Simulation summary

Q: What does LAK on r²SCAN geometries give for an O atom (neighbours Ga at 1.91 Å (which has 5 O), Ga at 2.05 Å (4 O), In at 2.10 Å (5 O), In at 2.24 Å (6 O); 2.73 Å from the defect) at an O vacancy with one H 2.0 Å away (charge 0; as H on metal; the missing O was bonded to 3 In and 1 Zn; the metals nearest to the vacant site are In at 1.9 Å, Ga at 1.9 Å, In at 2.5 Å, In at 3.0 Å and Zn at 3.0 Å) in amorphous mixed oxide of indium, gallium and zinc in the atomic proportions 4:1:1 (remark: a learned potential made the glass; the structure isn't a minimum in HSE06; it may ionize in a larger cell; this form is never the stable one in HSE06)?
A: The integrated s spin density within the atom's PAW sphere is 0.004 electrons and the on-site p spin magnetisation within the PAW radius is 0.038 electrons.

Q: What does r²SCAN give for a Zr–Ge defect pair (ZrAl–GeAl) in wurtzite AlN (space group #186) (minimum-energy configuration at every charge state) (remark: not checked against measurements)?
A: The minimum principal component of the elastic dipole tensor, charge state -1, Fermi level at the valence band maximum (positive for expansion) is 12.7 eV, the intermediate principal value of the elastic dipole tensor (positive = expansive) for charge state -1, Fermi level at the VBM is 25.1 eV and the P_1 in the -1 charge state for E_F = E_v (elastic dipole principal values ordered P_1 ≥ P_2 ≥ P_3, positive for dilatation of the crystal) is 27.8 eV.

Q: What does RPBE on r²SCAN geometries give for substitutional La on the Mo site (LaMo) in MoC (space group #187) (remark: not checked against measurements)?
A: The solution energy of La relative to bulk La and bulk Mo is 5.91 eV.

Task: estimate the rev-vdW-DF2 result for a 6-atom In cluster on Si(111), with one CH3 on each top Si atom (lowest form found, unreacted with the surface) (remark: the same calculation in r2SCAN+rVV10 missed its lab check).
Answer: energy gain per atom on clustering of isolated adatoms (positive if clustering is favourable) 1.35 eV, energy to remove one atom from the cluster as an isolated adatom 2.08 eV, per-atom atomisation energy of the adsorbed cluster into gas-phase atoms, leaving the clean slab 1.60 eV, energy required to break up into separate 4- and 2-atom clusters on the surface 2.47 eV and energy required to break up into separate 3- and 3-atom clusters on the surface 2.96 eV

Q: What does HSE06 on r²SCAN geometries give for InGaZnO4 (space group R3m) doped with 1.4×10²¹ cm⁻³ B on 11.1% of the Zn sites (layered Ga/Zn ordering, periodically repeated neutral impurities of C_s symmetry, r2SCAN lattice of the pure host crystal, spin-orbit coupling not included) (remark: not checked against measurements; another form is close in energy, and other methods may prefer it)?
A: The impurity scattering potential for electrons (rms matrix element times cell volume) at q = 0.73 Å⁻¹ and 1.51 eV from the conduction band edge is 16 eV Å³.

Q: What does HSE06 on r²SCAN geometries give for heavily Nb-doped In2O3 (Ia-3) with 3.12% substitution on the In sublattice (9.5×10²⁰ cm⁻³) (neutral dopant in a periodic supercell, site coordinated by 6 O, undoped r2SCAN lattice parameters, site symmetry 2, without SOC) (remark: this method missed its lab check; another form is close in energy, and other methods may prefer it)?
A: The calculated bandgap shift of the undoped host with the same number of added electrons and a uniform compensating background is -0.215 eV, the upward shift of the absorption onset energy (pristine host, same electron density, uniform neutralising background) is 1.595 eV, the m*_opt (undoped host + jellium, same electron concentration) is 0.426 mₑ and the unscreened plasma frequency of the undoped host with the same number of electrons in a jellium background is 2.48 eV.

Task: estimate the LAK ΔSCF on r²SCAN geometries result for a Ga atom (neighbours O at 1.83, 1.85, 1.85 and 1.88 Å; nearest metal In at 3.28 Å) in amorphous mixed oxide of indium, gallium and zinc in the atomic proportions 3:2:1 (pristine structure from quench run 5) (remark: not checked against measurements; a learned potential made the glass).
Answer: XPS chemical shift ΔE_b of the Ga 2p level relative to its mean in the defect-free film 0.01 eV

Task: estimate the r²SCAN+rVV10 result for the reaction La-O + H2 → La-H + H-O of one molecule with one La-O bond in glassy LaAlO3 (single 2.79 Å bond chosen for low E_TS, 6 O around the attacked La and 4 La around the leaving O, whose other bonds make 87°, 127° and 130° with this one) (remark: barely checked against measurements; a learned potential made the glass; probably about 0.2 eV too low, to judge by coupled cluster on molecules; the search is unsure in glasses with a metal; the attacked bond doesn't fully break).
Answer: TS energy (relative to the isolated molecule and bare glass) 0.28 eV and activation energy relative to the molecule's lowest-energy state next to the bond 0.30 eV

Task: estimate the DD-r²SCAN result for substitutional F on the O site (FO) in cubic Y2O3 (net magnetization 1 μB (q = 0), 0 μB (q = -1), metastable geometry for q = 0) (remark: it has rearranged away from the named sites).
Answer: configuration coordinate displacement ΔQ for the 0/-1 transition 1.96 amu^½ Å and peak atomic displacement for the 0/-1 charge-state pair 0.16 Å

Q: What does PBEsol on HSE06 geometries give for a Ge–Cl defect pair (GeAl–ClO) in corundum (Al2O3) (charge +1, spin 1/2, about C1 symmetry, nucleus: O with 3 Al at 1.86 to 1.98 Å and 1 Ge at 1.95 Å, 1.95 Å from the atom with the most spin) (remark: this charge is never the stable one)?
A: The ¹⁷O Fermi contact term is -101 MHz, the ¹⁷O dipolar hyperfine coupling T (A∥ = a_iso + 2T) is -18.7 MHz and the spin density integrated over the atom's Voronoi cell is 0.115 electrons.

Task: estimate the HSE06 (partly with r²SCAN force constants) + T-matrix result for substitutional Hf on the Mg site (HfMg) in periclase (MgO) (+1 charge state with 1 unpaired e⁻) (remark: not checked against measurements; the defect's scattering is probably a little low; a charged defect's resonance can depend on the cell's size; leaves out scattering by the defect's spin or reorientation).
Answer: frequency of the lowest phonon-scattering resonance, sharp or broad, determined from scattering phase shifts 3.8 THz

Q: What does HSE give for a Sb–In defect pair (SbSn–InSn) in rutile SnO2 (charge +1, spin 1/2, about Cs symmetry, nucleus: In with 6 O at 2.10 to 2.28 Å, part of the defect, 2.28 Å from the atom with the most spin) (remark: the isotropic part lacks core polarization)?
A: The smallest-magnitude principal value of the ¹¹⁵In hyperfine tensor is -43.3 MHz, the A(¹¹⁵In) principal value (second largest in magnitude) is -45.0 MHz and the principal ¹¹⁵In hyperfine coupling constant of largest magnitude is -49.5 MHz.

Q: What does RPBE ΔSCF on r²SCAN+rVV10 geometries give for a surface Ta atom (bonded to 14 Ta, and to N of the adsorbate; 2.2 Å below the adsorbate-free surface's top heavy atom) beside adsorbed atomic N on adsorbate-free Ta(110) (coverage = 0.81/nm2)?
A: The E_B(Ta 4f7/2) (E_F = 0, calibrated to one experimental line) is 21.99 eV and the Ta 4f7/2 CLS relative to the substrate component is 0.42 eV.

Q: What does HSE give for a Nb–Mg defect pair (NbHf–MgHf) in baddeleyite-type HfO2 (minimum-energy configuration at every charge state) (remark: its two charges lie on unlike sites or axes; not checked against measurements)?
A: The charge-state transition level (1-/2-) referenced to the VBM is 4.27 eV, the rate of change with pressure of E_T − E_V for the (-1/-2) level is 24 meV/GPa and the pressure coefficient of E_C − ε(-1/-2) is -23 meV/GPa.

Q: What does TASK on r²SCAN geometries give for β-Ga2O3 (C2/m) with Re on 4.17% of the Ga sites (1.6×10²¹ cm⁻³) (periodic array of neutral dopants, site beside 6 O, at the undoped r2SCAN lattice, site symmetry m, no spin-orbit coupling) (remark: not checked against measurements; dopant states pin the Fermi level, so the carrier count is an estimate)?
A: The shift of the valence band maximum on doping, referenced to the host atomic cores is -0.044 eV, the fraction of spectral weight preserved at the valence band edge is 98 %, the rhenium character of the valence band edge is 0.1 %, the energy of the minority-spin valence band edge relative to the majority-spin edge is 0.019 eV, the energy shift of the bottom of the conduction band on doping, with the cores of the host atoms lined up is 0.043 eV and the Bloch spectral weight of the CB edge is 57 %.

Q: What does r²SCAN+rVV10//rev-vdW-DF2 give for the reaction Al(CH3CH(CH2)CH3)(iPr-amd)* → Al(iPr-amd)* + CH3CH(CH2)CH3* on Al-terminated NiAl(100) (iPr-amd: N,N'-diisopropylacetamidinate) (remark: the same calculation in rev-vdW-DF2 missed its lab check)?
A: The transition-state energy relative to the adsorbed reactant is 1.59 eV.

Task: estimate the ωB97M-V//ωB97X-D3(BJ) result for the gas-phase dissociative ionization e⁻ + Pd(OH)(dmap) → Pd(dmap) + OH⁺ + 2 e⁻ (dmap: 1-dimethylamino-2-propoxo) (remark: not checked against measurements).
Answer: minimum energy thermochemically required for the reaction at 0 K 15.82 eV

Task: estimate the r²SCAN+rVV10//rev-vdW-DF2 result for Al(CH3CH(CH2)CH3)3 adsorbed on Al-terminated RuAl(100) precovered with 2.5 (Cp) per nm² (slab cell with a surface area of 1.61 nm²) (remark: the same calculation in rev-vdW-DF2 missed its lab check on clean surfaces; it binds differently on the clean surface).
Answer: ΔΔE_ads vs. clean surface (positive = weaker binding) 0.81 eV

Q: What does HSE06 on r²SCAN+rVV10 geometries give for the α-PbO2 form of TiO2 co-doped on the Ti sublattice with 1 Ga and 1 P per 16 formula units (relaxed to zero stress, lowest-energy configuration sampled, SG P1) (remark: not checked against measurements; the α-PbO2-type cell's phonons weren't tested)?
A: The calculated E_gap is 4.07 eV.

Task: estimate the B3LYP-D4/C-PCM result for the second intermediate in the aqueous cleavage of the W-N bond of WO2(OH)-NHWO2OH (a cluster model of the oxidised surface of a nitride of W) by HO2⁻ (keeping its O-O bond) (3 further explicit waters, etchant at 1 mol/L, a path on which the metal first binds the new group; at this point: with the bond whole and a new group other than water on the metal).
Answer: d(W–N) for the bond to the leaving group 2.161 Å

Experiment gives La3Rh4Ge4 (Immm) a = 4.175, b = 4.241, c = 25.234 Å (X-ray diffraction, on the paper's own axes).
Task: estimate the r²SCAN result for La3Rh4Ge4 (space group Immm) (axes a < b < c).
Answer: lattice parameter along the a axis 4.192 Å, unit-cell edge length b 4.244 Å and c lattice constant 25.364 Å

Q: What does r²SCAN on HSE06 geometries give for a S–Fe defect pair (SO–FeGa) in beta-Ga2O3 (space group #12) (charge 0, spin 5/2, on the O site with 3 Ga at a mean 1.91 Å and the Ga site with 6 O at a mean 2.00 Å, about C1 symmetry, nucleus: O with 2 Ga at 1.84 Å and 1 Fe at 1.94 Å, 1.94 Å from the atom with the most spin)?
A: The ¹⁷O quadrupole coupling constant is 5.44 MHz and the spin density integrated over the atom's Voronoi cell is 0.139 electrons.

Task: estimate the CCSD(T)//ωB97X-D3(BJ) result for the gas-phase dissociation Si(tBu)F3 → Si(tBu)F2 + F (remark: not checked against measurements).
Answer: bond strength (BDE, 0 K) 7.07 eV

Task: estimate the r²SCAN+rVV10 result for the band of the Si-O stretch of OH bonded to Si (3 modes per cell) at the reacting site before the step O-H* + SiMe3(NMe2) → O-SiMe3* + HNMe2 on (0001)-oriented SiC (4H polytype) with one OH bonded to each uppermost silicon atom (1.0 nm² per periodic cell) (remark: an idealized termination).
Answer: mean bond distance of the stretching bonds 1.654 Å and axial component of the bond's Cartesian interatomic force constant 23.5 eV/Å²

Task: estimate the DD-PBE0 on HSE06 geometries result for substitutional Cr on the B site (CrB) in BN (space group #216) (charge +1, spin 1, about Td symmetry, nucleus: Cr with 4 N at 1.77 Å, part of the defect and with the most spin) (remark: not checked against measurements).
Answer: chromium-53 nuclear quadrupole coupling constant (NQCC) 0.00 MHz

Task: estimate the HSE06 on r²SCAN geometries result for a Zn atom (bonded to 4 O; 3.23 Å from the defect) at interstitial H (charge +1; as a hydroxyl; nearest metals Zn at 2.3 Å, Zn at 2.4 Å, In at 2.7 Å, Zn at 2.9 Å and Zn at 3.2 Å) in amorphous InZnO_x (In/Zn = 1/3) (remark: such values missed their lab check; a learned potential made the glass; includes a lasting rearrangement of the glass).
Answer: C_Q (e²qQ/h) of ⁶⁷Zn -15.8 MHz

Q: What does r²SCAN give for a Zn atom (bonded to 4 O; 3.18 Å from the defect) at interstitial H (charge -1; as H on metal; nearest metals In at 2.0 Å, In at 2.0 Å, Ga at 2.6 Å, Zn at 3.2 Å and In at 3.3 Å) in amorphous In-Ga-Zn oxide (In:Ga:Zn = 2:3:1) (remark: such values missed their lab check; a learned potential made the glass; usually not the lowest form at this charge)?
A: The C_Q (e²qQ/h) of ⁶⁷Zn is -21.6 MHz and the η (EFG) is 0.57.

Task: estimate the r²SCAN+rVV10//rev-vdW-DF2 result for SiH3 adsorbed on Si-terminated CoSi2(111) precovered with 3.4 (EtCp) per nm² (1.49 nm² cell) (remark: the same calculation in rev-vdW-DF2 missed its lab check on clean surfaces; the surface itself rearranges; the layer has a lower arrangement that the search missed).
Answer: energy of formation from SiH4(g) and H2(g) -0.44 eV

Q: What does ωB97M-V/SMD//B3LYP-D4 give for the aqueous In(OH)2(H2O)-OIn(OH)2(H2O) + Cl⁻ reaction (In–O cleavage, In2O3 cluster model) (with 3 extra explicit water molecules and 1 M etchant, route where the new group first attaches to the metal) (remark: this method missed its lab check; the metal has fewer neighbors than in many solids, so may react far more easily than its film; the metal may hold too few waters; ωB97M-V's barriers on metals are below measured ones; forms with a further bridge, which can be much lower, were left out)?
A: The gas-phase electronic contribution to ΔG‡ at 25 °C is 15.6 kJ/mol, the implicit solvation contribution to the free energy barrier at 25 °C is 17.8 kJ/mol, the zero-point correction to the Gibbs free energy barrier at 25 °C is 3.5 kJ/mol, the thermal enthalpy term in the activation free energy at 25 °C is -5.1 kJ/mol and the activation entropy term −TΔS‡ at 25 °C is 10.2 kJ/mol.

Task: estimate the r²SCAN result for an O atom (bonded to 3 In and 1 Ga; 3.10 Å from the defect) at interstitial H (charge +1; as a hydroxyl; nearest metals In at 2.6 Å, In at 2.6 Å, In at 2.6 Å, Zn at 2.7 Å and Zn at 3.0 Å) in a-InGaZnO4 (cooling rate 3 K/ps) (remark: not checked against measurements; a learned potential made the glass; without the cell's charged background, about 0.2 eV higher per unit of positive charge; with the core hole its sign may differ).
Answer: O 1s binding energy shift in the initial-state approximation, relative to the O mean in the pristine film 0.47 eV and initial-state ΔBE(O 1s) vs. the same atom without the defect -0.01 eV

Q: What does binary-encounter-Bethe (BEB) theory on G0W0 levels//ωB97X-D3(BJ) give for gaseous BiI3 (name: bismuth triiodide) (remark: not checked against measurements)?
A: The total electron-impact ionization cross section Q_ion(10 eV) is 0.456 Å², the total electron-impact ionization cross section Q_ion(12 eV) is 3.19 Å², the total electron-impact ionization cross section Q_ion(15 eV) is 7.92 Å², the total electron-impact ionization cross section Q_ion(20 eV) is 13.5 Å², the total electron-impact ionization cross section Q_ion(30 eV) is 19.5 Å² and the total electron-impact ionization cross section Q_ion(50 eV) is 22.2 Å².

Q: What does transition-state theory on PBEsol give for an adsorbed Bi monomer at a type-B step (triangular microfacet) on Hf(0001) (remark: the same calculation in r2SCAN+rVV10 missed its lab check on barriers)?
A: The per-path rate constant for interlayer hopping down the step at 25 °C is 1.3 s⁻¹, the per-path rate constant for interlayer hopping down the step at 100 °C is 310 s⁻¹, the per-path rate constant for interlayer hopping down the step at 250 °C is 150000 s⁻¹ and the per-path rate constant for interlayer hopping down the step at 400 °C is 4.7e+06 s⁻¹.